Calculated properties

PbMgFeH₆ (F4̄3m) (P = 8 GPa) was studied in revPBE, where its volume equals 8.7 Å³/atom.
Within PBEsol, Ga₂Al₂AsN₃ (Fmm2) is found to have an energy of formation of -0.65 eV/atom.
TiTa₂C₃ (P3̄m1) was studied in PBE, where its volume equals 10.9 Å³/atom.
Te (P4/mmm) was studied in PET-OMAD-S (machine-learned potential), where its shear modulus (Hill average) equals 6.11 GPa, its Young's modulus (Hill average) equals 17.62 GPa, its Poisson's ratio (Hill average) equals 0.441, its longitudinal speed of sound in a polycrystal equals 2.917 km/s, its transverse speed of sound in a polycrystal equals 0.948 km/s and its elastic Debye temperature equals 102.1 K. In the lab, Te (P3121) shows a shear modulus of 16.7 GPa (polycrystal, 298 K), a Young's modulus of 41 GPa, a longitudinal speed of sound of 2610 m/s and a Debye temperature of 153 K (low-temperature value). In the lab, Te (P3221) shows a transverse speed of sound of 1.41 km/s (polycrystal, 98% dense, ultrasonic pulse-echo). In the lab, Te (hexagonal, P3121) shows a Poisson's ratio of 0.33.
SmAlGe (I4₁md) was studied in PBE, where its energy of formation equals -0.58 eV/atom.
Within PBEsol, Mn₂HgSeTe₂ (P3m1) (remark: not the ground state) is found to have a density of 6.030 g/cm³, a mean distance to the nearest neighbour of 2.642 Å, a lattice constant a of 4.382 Å, a lattice constant c of 10.68 Å and a mean distance from the Mn site to its 4 nearest neighbours of 2.655 Å.
Ag₂PbPI (P3m1) was studied in LDA, where its hole mass (harmonic mean over directions) equals 0.286 m_e.
IrSn₂ (Fm3̄m) was studied in LDA, where its calculated band gap equals 0.00 eV. In the lab, IrSn2 (Fm-3m) shows a band gap of 0 eV (a metal, no gap).